Calculated properties

PW91 predicts that a (001)-oriented film of Sr1 Te1 (ca. 13 Å thick, outermost strontium exchanged for barium) has a VBM depth below vacuum of 3.7 eV.
WC predicts that the monoclinic Mg4 O5 Zn1(100) surface (C2/m) (17.2-Å-thick slab) has a VBM depth below vacuum of 4.1 eV.
RPBE predicts that the hexagonal C2 Si1 Ti1(112̄0) surface (P6₃mc) (4.8-Å-thick slab) has a VBM depth below vacuum of 3.8 eV.
DFT-LDA predicts that a two-dimensional crystal of Se2 W1 has a VBM depth below vacuum of 5.4 eV.
DFT (PBEsol) gives the monoclinic O2 Sn1 Sr1(010) surface (P2₁/m) (8.9-Å-thick slab) a VBM depth below vacuum of 3.9 eV.
DFT-LDA predicts that a two-dimensional crystal of 1T-Sc₂CCl₂ (2-layer) has a VBM depth below vacuum of 6.0 eV.
DFT (PBE) gives a two-dimensional crystal of hexagonal B1 P1 (P6₃/mmc) (3-layer) a VBM depth below vacuum of 5.1 eV.
rev-vdW-DF2 gives a two-dimensional crystal of orthorhombic GeSe (1L) a VBM depth below vacuum of 4.7 eV. In the lab, GeSe (orthorhombic (GeS-type, Pnma)) shows an ionisation energy of 5.47 eV (photoemission).
DFT (PBEsol) predicts that the orthorhombic perovskite NaTaO₃(001) surface (Pnma) (8.2-Å-thick slab) has a VBM depth below vacuum of 6.2 eV.
DFT (PBEsol) gives the α-quartz BeF₂(0001) surface (5.2-Å-thick slab) a VBM depth below vacuum of 9.5 eV.
DFT (r2SCAN) gives the (110) surface of WSiO4 (I41md) (4.3 Å film) a VBM depth below vacuum of 6.0 eV.
rev-vdW-DF2 predicts that a two-dimensional crystal of orthorhombic I3 S2 Sb1 Sn2 (Cmc2₁) (2-layer) has a VBM depth below vacuum of 5.5 eV.
r²SCAN+D3(BJ)-ATM predicts that the rutile GeO₂(101) surface (12.1-Å-thick slab) has a VBM depth below vacuum of 7.7 eV.
MS2 gives a two-dimensional crystal of trigonal Ge1 H1 (P3̄m1) (3-layer) a VBM depth below vacuum of 5.1 eV.
PBE0@PBE gives the rhombohedral Al2 S3(0001) surface (R3̄c) (8.2-Å-thick slab) a VBM depth below vacuum of 8.0 eV.
DFT (PBEsol) predicts that a two-dimensional crystal of Al1 Ga1 S1 Se1 (remark: doubtful) has a VBM depth below vacuum of 6.0 eV.
PBE+D3 gives the (11-20) surface of CdZnS2 (P3m1) (9.8 Å film) a VBM depth below vacuum of 6.1 eV.
SCAN predicts that a sheet of Sb2Se3 has a VBM depth below vacuum of 5.3 eV.
hybrid DFT (HSE06) gives a two-dimensional crystal of epsilon-InSe (1L) a VBM depth below vacuum of 6.5 eV.
PBE0@PBE predicts that the tetragonal Cd2 S2 Se1 Zn1(100) surface (I4̄m2) (4.1-Å-thick slab) has a VBM depth below vacuum of 6.6 eV.
DFT (PBE) gives the zinc-blende InP(110) surface (10.5-Å-thick slab) a VBM depth below vacuum of 5.2 eV. Experiment gives it an ionisation energy of 5.85 eV ((110) face, photoemission).
rev-vdW-DF2 predicts that a two-dimensional crystal of monoclinic Ge1 O4 Sn3 (P2₁) (2-layer) (remark: doubtful) has a VBM depth below vacuum of 4.8 eV.
DFT (r2SCAN) gives a sheet of Sn2GeSSe5 (remark: doubtful) a VBM depth below vacuum of 6.3 eV.
PBE+D3(BJ) predicts that the tetragonal AgGaS₂(110) surface (8.2-Å-thick slab) has a VBM depth below vacuum of 6.0 eV.